First-principles data

## TaLuO4 (Cmc21), +3% [001] uniaxial strain
DFT-PBEsol results
average volume per atom: 13 Å³ per atom
observed: unstrained TaLuO4 (P2/c): volume = 11.92 Å³/atom (diffraction)

## AlFeRu2 (Fm-3m), +0.8% (110) biaxial strain
DFT (r2SCAN) results
remark: not the ground state
calculated bandgap energy: 0.0 eV

## FeSeO (P21/c)
SOGGA results
calculated smallest direct gap: 0.587 eV

## ErNaO2 (I41/amd)
hybrid DFT (HSE06) results
net magnetization: 0.8 μB per atom